First-principles data

When PaNi₃ (P6₃/mmc) is calculated with DFT-r2SCAN, the atomic volume is 14 Å3/atom.
When orthorhombic Ti₃Sn is calculated with r²SCAN+rVV10, the atomic volume is 18 Å3/atom.
We ran r²SCAN+rVV10 on AuNb₂Se₆ (C2/m) and found that its atomic volume is 23 Å3/atom.
When La₄ThSbTe₄ (I4/m) is calculated with r²SCAN+rVV10, the atomic volume is 33 Å3/atom.
When TlAc₃O₆ (Cmc2₁) is calculated with r²SCAN+rVV10, the atomic volume is 18 Å3/atom.
When Sc₂ZrOs₂Cd (P4/mmm) is calculated with DFT-r2SCAN, the atomic volume is 19 Å3/atom.
When CaBe₂Se₃ (Cc) is calculated with DFT-HSE06, the atomic volume is 21 Å3/atom.
In experiments on SrAgP (P63/mmc), the volume is 23.09 Å³/atom (diffraction). We ran DFT-r2SCAN on SrAgP (P6₃/mmc) and found that its atomic volume is 23 Å3/atom.
We ran DFT-r2SCAN on NbMn₂Ni₉ (P4/mmm) and found that its atomic volume is 12 Å3/atom.
When Zr3Cu2Tl2 (I4/mmm) is calculated with DFT-r2SCAN, the atomic volume is 20 Å3/atom.
When In₂Ge₃Bi₂ (Pnnm) is calculated with r²SCAN+rVV10, the atomic volume is 27 Å3/atom.
As measured, MgTe (P63mc) has a volume of 32.42 Å³/atom (diffraction). When MgTe (F-43m) is calculated with DFT-r2SCAN, the atomic volume is 34 Å3/atom.
We ran r²SCAN+rVV10 on ScAs₃S₆ (R3̄) and found that its atomic volume is 24 Å3/atom.
When YTa₃O₉ (P2₁/m) is calculated with DFT-HSE06, the atomic volume is 12 Å3/atom.
When CuZnGa4 (Pmma) is calculated with DFT-r2SCAN, the atomic volume is 16 Å3/atom.
We ran DFT-r2SCAN on CaHo₂ZrN₄ (Fmm2) and found that its atomic volume is 14 Å3/atom.